Computed values

| Compound | Symmetry | System | Functional | Remark | Result | observed |
|---|---|---|---|---|---|---|
| monoclinic magnesium antimonide | C2/m | - | DFT (r2SCAN) | - | volume 26.2 Å³/atom | Mg3Sb2 (P-3m1): volume = 26.18 Å³/atom (diffraction) |
| orthorhombic Li2TaNbO6 | Amm2 | - | MACE-MPA-0 (machine-learned potential) | - | shear modulus (Hill average) 16.62 GPa; Young's modulus (Hill average) 45.87 GPa; Poisson's ratio (Hill average) 0.380; longitudinal speed of sound in a polycrystal 4.446 km/s; transverse speed of sound in a polycrystal 1.958 km/s; elastic Debye temperature 268.6 K | - |
| MgCdAl4O8 | F-43m | neutral O vacancy (next to 3 Al and 1 Mg), 28-atom cell, from the pure elements | DFT (LDA) | doubtful: it includes the strain energy of another functional's geometry | formation energy 7.59 eV | - |
| FeB-type titanium monosilicide(001) | - | 19.9 Å film | DFT (r2SCAN) | - | work function 4.12 eV | - |